Calculated properties

formula; symmetry; functional; result; measured
Ru4LaP12; Im-3; r2SCAN0; net magnetization 0.03 μ_B/atom; -
alpha-zirconium; -; PBE; "longitudinal sound speed 4.65 km/s; transverse sound velocity v_t 2.32 km/s; Debye characteristic temperature 269 K"; longitudinal speed of sound = 4650 m/s (hexagonal, 298 K), transverse speed of sound = 2.25 km/s (polycrystal, 293 K), Debye temperature = 290 K (calorimetric, low-temperature limit)
hexagonal InSc3; P6_3/mmc; optB86b-vdW; average volume per atom 22.6 Å3/atom; volume = 23.13 Å³/atom (diffraction)
C15 Co2Ta; Fd-3m; PBE; spin magnetic moment μ_S on the cobalt atom 0.37 Bohr magnetons; -
VAgRb2S4; Fddd; optB88-vdW; "lattice constant a 5.820 angstrom; lattice parameter b 13.302 angstrom; length of lattice vector c 22.974 angstrom"; a = 5.82, b = 13.359, c = 23.184 Å (diffraction, on the paper's own axes)
rocksalt ytterbium monotelluride; -; PBEsol; lattice constant a 6.159 angstrom; a = 6.36 Å
α-Sn2Hg3K2S8; -; r2SCAN; "lattice constant a 19.776 angstrom; lattice parameter b 10.031 angstrom; length of lattice vector c 8.551 angstrom"; a = 19.563, b = 9.853, c = 8.467 Å (single crystal, single-crystal X-ray diffraction, on the paper's own axes)
α-magnesium bismuthide; P-3m1; vdW-DF3-opt2; B_0 38 GPa; bulk modulus = 37 GPa (trigonal CaAl2Si2-type, 300 K, equation of state fit to powder XRD)
type-I clathrate Cu3Ba4Ge20; -; B3LYP; lattice constant a 10.922 angstrom; a = 10.676 Å (diffraction)
zircon-type lutetium orthophosphate; I4_1/amd; revPBE+D3; B_0 151 GPa; bulk modulus = 169.3 GPa (Hill average of elastic constants measured by Brillouin scattering)
Sr(NO3)2; Pa-3; RPBE; B_0 17 GPa; bulk modulus = 33.7 GPa (at 293 K)
wolframite-type MgMoO4; P2/c; HSE06+D3; computed minimum direct energy gap 4.12 eV; MgMoO4 (C2/m): optical gap = 4.97 eV (the energy at which the edge's Urbach tails converge, from 100 to 500 K, by optical absorption, on a single crystal)
hauerite (manganese disulfide); Pa-3; PBE0; computed band gap 3.07 eV; band gap = 2.0 eV (approximate value quoted from Zhou et al.)
monoclinic indium tantalate; -; SCAN; formation enthalpy -2.61 eV per atom; -
ferrous orthosilicate olivine; -; r2SCAN+D4; "c33 271 GPa; c44 45.3 GPa; c66 31.6 GPa"; -
BaFe2Se3; Pnma; vdW-DF3-opt2; spin magnetic moment μ_S on the iron atom 2.23 Bohr magnetons; ordered moment = 2.8 μB (orthorhombic Pnma, powder, for Fe, neutron scattering)